PBE+D3(BJ) predicts that InGaSSe (P$\bar{3}$m1, trigonal) (remark: without LO-TO splitting) has a maximum zone-center phonon frequency (no LO-TO splitting) of 307 cm-1. MACE-MPA-0 (machine-learned potential) gives In4TeSeS2 (No. 6) (remark: doubtful: it relaxed to a cell whose proportions differ from the given one's by over 8%; without LO-TO splitting) a maximum zone-center phonon frequency (no LO-TO splitting) of 281 cm-1. DFT-LDA gives Pb$_{3}$CGe$_{2}$ (P3m1, trigonal) (remark: without LO-TO splitting) a maximum zone-center phonon frequency (no LO-TO splitting) of 484 cm-1. DFT (PBEsol) predicts that ScInN$_{2}$ (R$\bar{3}$m, rhombohedral) (remark: without LO-TO splitting) has a maximum zone-center phonon frequency (no LO-TO splitting) of 573 cm-1. DFT-LDA gives L10 FePt (P4/mmm) (remark: without LO-TO splitting) a maximum zone-center phonon frequency (no LO-TO splitting) of 240 cm-1. Tersoff (force field) gives zinc-blende GaAs ((001) plane strained biaxially by -1.5%) (remark: without LO-TO splitting) a maximum zone-center phonon frequency (no LO-TO splitting) of 361 cm-1. In experiments on unstrained GaAs (F-43m), the highest zone-centre phonon is 267.5 cm⁻¹ (zone-centre TO phonon). DFT (PBEsol) gives B2 ZrRu (P = 20 GPa) (remark: without LO-TO splitting) a maximum zone-center phonon frequency (no LO-TO splitting) of 228 cm-1. rigid-ion Morse (force field) predicts that tetragonal BaTiO3 (P4mm) (-1% uniaxial strain along [100]) (remark: doubtful; without LO-TO splitting) has a maximum zone-center phonon frequency (no LO-TO splitting) of 651 cm-1. As measured, unstrained BaTiO3 (tetragonal perovskite, P4mm) has a highest zone-centre phonon of 520 cm⁻¹ (powder, 300 K, Raman spectroscopy). PET-MAD-S 1.6 (machine-learned potential) gives In$_{2}$GaSb$_{3}$N$_{6}$ (Cm, monoclinic) (remark: without LO-TO splitting) a maximum zone-center phonon frequency (no LO-TO splitting) of 778 cm-1. PBE+D3(BJ) predicts that GaAlBi$_{2}$ (P$\bar{4}$m2, tetragonal) (remark: without LO-TO splitting) has a maximum zone-center phonon frequency (no LO-TO splitting) of 291 cm-1. revPBE gives TaIrCo$_{2}$ (P4/mmm, tetragonal) (remark: without LO-TO splitting) a maximum zone-center phonon frequency (no LO-TO splitting) of 228 cm-1. SevenNet-0 (machine-learned potential) gives Mg$_{2}$Cu$_{3}$O$_{5}$ (I$\bar{4}$m2, tetragonal) (remark: without LO-TO splitting) a maximum zone-center phonon frequency (no LO-TO splitting) of 486 cm-1. GFN1-xTB (tight binding) predicts that GeSi$_{3}$ (P$\bar{4}$m2, tetragonal) (fixed SnSi$_{3}$ cell) (remark: without LO-TO splitting) has a maximum zone-center phonon frequency (no LO-TO splitting) of 376 cm-1. Experiment gives Si0.75Ge0.25 (diamond-type random alloy, Fd-3m) a highest zone-centre phonon of 502 cm⁻¹ (film, 300 K, Raman scattering). revPBE+D3(BJ) predicts that 2H-CuInO2 (P63/mmc) (+3.6% biaxial strain in the (0001) plane) (remark: without LO-TO splitting) has a maximum zone-center phonon frequency (no LO-TO splitting) of 686 cm-1. Experiment gives unstrained CuInO2 (3-layer polytype, R-3m) a highest zone-centre phonon of 678 cm⁻¹ (powder, Raman). r2SCAN meta-GGA predicts that an atomically thin sheet of As (remark: without LO-TO splitting) has a maximum zone-center phonon frequency (no LO-TO splitting) of 317 cm-1. DFT (PBE) predicts that RuCu (P4/mmm) (remark: without LO-TO splitting) has a maximum zone-center phonon frequency (no LO-TO splitting) of 242 cm-1. PET-OMAD-S (machine-learned potential) predicts that Ge$_{3}$Si (P$\bar{6}$m2, hexagonal) (under uniaxial strain of -3% in the [0001] direction) (remark: without LO-TO splitting) has a maximum zone-center phonon frequency (no LO-TO splitting) of 400 cm-1. DFT (PBEsol) predicts that InSc2AlN4 (P-4m2) (remark: without LO-TO splitting) has a maximum zone-center phonon frequency (no LO-TO splitting) of 669 cm-1. DFT (PBEsol) gives Pb2SnTiO6 (Pmm2) (remark: without LO-TO splitting) a maximum zone-center phonon frequency (no LO-TO splitting) of 719 cm-1. MACE-MPA-0 (machine-learned potential) predicts that Ti4In2CN (P-3m1) (remark: without LO-TO splitting) has a maximum zone-center phonon frequency (no LO-TO splitting) of 529 cm-1. DFT (PBE) gives Cd$_{2}$SeTe (P3m1, trigonal) (remark: without LO-TO splitting) a maximum zone-center phonon frequency (no LO-TO splitting) of 164 cm-1. PET-MAD-S 1.6 (machine-learned potential) gives CdSiAs2 (P3m1) (remark: without LO-TO splitting) a maximum zone-center phonon frequency (no LO-TO splitting) of 434 cm-1. GFN1-xTB (tight binding) gives Al$_{7}$GaP$_{4}$As$_{4}$ (Pmm2, orthorhombic) (remark: without LO-TO splitting) a maximum zone-center phonon frequency (no LO-TO splitting) of 396 cm-1. r2SCAN meta-GGA gives CuAlTi2O6 (R3) (remark: without LO-TO splitting) a maximum zone-center phonon frequency (no LO-TO splitting) of 727 cm-1. DFT (PBE) gives TiSi2C3 (I-4m2) (+2% biaxial strain in the (001) plane, other dimensions held) (remark: without LO-TO splitting) a maximum zone-center phonon frequency (no LO-TO splitting) of 771 cm-1. DFT (PBEsol) gives Al$_{4}$SbP$_{3}$ (P$\bar{4}$3m, cubic) (remark: without LO-TO splitting) a maximum zone-center phonon frequency (no LO-TO splitting) of 405 cm-1. PET-OMAD-S+D3(BJ) (machine-learned potential) predicts that a sheet of Hf3S5Se (remark: without LO-TO splitting) has a maximum zone-center phonon frequency (no LO-TO splitting) of 317 cm-1. RPBE predicts that ScAlN$_{2}$ (P4/mmm, tetragonal) (uniaxially strained by +2% along [100], zero transverse strain) (remark: without LO-TO splitting) has a maximum zone-center phonon frequency (no LO-TO splitting) of 596 cm-1. MACE-MPA-0 (machine-learned potential) predicts that HfRuMoN$_{3}$ (I4mm, tetragonal) (remark: doubtful: it relaxed to a cell whose proportions differ from the given one's by over 8%; without LO-TO splitting) has a maximum zone-center phonon frequency (no LO-TO splitting) of 510 cm-1. r2SCAN+rVV10 gives PbPtS$_{4}$ (P$\bar{3}$m1, trigonal) (remark: doubtful: it relaxed to a cell whose proportions differ from the given one's by over 8%; without LO-TO splitting) a maximum zone-center phonon frequency (no LO-TO splitting) of 324 cm-1. DFT (PBEsol) predicts that Sn$_{2}$SSe (P3m1, trigonal) (fixed Pb$_{2}$SSe cell) (remark: without LO-TO splitting) has a maximum zone-center phonon frequency (no LO-TO splitting) of 199 cm-1. DFT (PBEsol) gives alpha′-Ag3In (Pm-3m) (at 15 GPa) (remark: without LO-TO splitting) a maximum zone-center phonon frequency (no LO-TO splitting) of 206 cm-1.